DFT results

Cu2CdO4 (I41/amd)
functional: PET-OMat-S (machine-learned potential)
volume: 13 Å³ per atom

La3PdAl3Si2 (P-62m)
functional: DFT-HSE06
calculated band gap: 0.0 eV

LiBiTi2O6 (Pmm2)
functional: DFT-r2SCAN
volume: 13 Å³ per atom

Au3InSnBi (R3)
functional: TM
remark: doubtful: it includes the strain energy of another functional's geometry
energy of formation: 0.0 eV per atom

YAgZrS4 (Imma)
functional: PET-OMAD-S+D3(BJ) (machine-learned potential)
volume: 22 Å³ per atom

SrTaO3 (Imma)
functional: DFT-PBEsol
volume: 13 Å³ per atom

CdIn4P4Se (R3m), +2.4% shear strain between [1-100] and [11-20]
functional: DFT-PBEsol
lowest optical phonon at the zone centre (negative if imaginary): 31.35 cm⁻¹

ZnTe
functional: PET-OMat-S (machine-learned potential)
volume: 30 Å³ per atom
experimental value: volume = 28.22 Å³/atom (diffraction)

alpha-Zr2N2S
functional: PBEsol on HSE06 bands + spin-orbit coupling
hole mobility at 300 K (in the basal plane): 181.3 cm²/(V s)
hole mobility at 300 K (along c): 222.4 cm²/(V s)
hole mobility at 300 K (along the stress): 222.4 cm²/(V s)
hole mobility at 300 K (across the stress, on average): 181.3 cm²/(V s)

CO2 (Pnma), at 2 GPa
functional: M06-2X
calculated band gap: 11.2 eV

BaCa2Br6 (P-31m)
functional: PET-OMat-S (machine-learned potential)
elastic constant C44: 9.82 GPa
Poisson's ratio (Hill average): 0.338
longitudinal speed of sound in a polycrystal: 2.917 km/s
transverse speed of sound in a polycrystal: 1.442 km/s
elastic Debye temperature: 143.2 K

InGaAsSb (Pmm2)
functional: SG4
lowest optical phonon at the zone centre (negative if imaginary): 28.07 cm⁻¹